{"formula": "Cs2KScI6", "sg": "No. 225", "xc": "DFT (PBEsol)", "volume [Å³ per atom]": 45.9}
{"formula": "rock-salt TiN", "sg": "Fm-3m", "case": "+2% biaxial strain in the (001) plane", "xc": "DFT (PBE)", "volume [Å³ per atom]": 9.9, "experimental value": "unstrained TiN (Fm-3m): volume = 9.51 Å³/atom (diffraction)"}
{"formula": "Hf2TiWSi4", "sg": "Pmmm", "case": "at 12 GPa", "xc": "MACE-MPA-0 (machine-learned potential)", "volume [Å³ per atom]": 14.8}
{"formula": "ordered LiTa0.5Nb0.5O3", "sg": "No. 15", "xc": "MACE-MPA-0+D3(BJ) (machine-learned potential)", "volume [Å³ per atom]": 12.0}
{"formula": "Li4Cr5O12", "sg": "No. 147", "xc": "PBE+U", "volume [Å³ per atom]": 9.7}
{"formula": "MgZrS3", "sg": "No. 1", "xc": "AM05", "volume [Å³ per atom]": 21.8}
{"formula": "La2CoSnO6", "sg": "No. 225", "case": "at 2.5 GPa", "xc": "PET-OMat-S (machine-learned potential)", "volume [Å³ per atom]": 13.0}
{"formula": "SnSi3Ge4", "sg": "Pmm2", "case": "+2% biaxial strain in the (001) plane", "xc": "DFT (LDA)", "volume [Å³ per atom]": 23.2}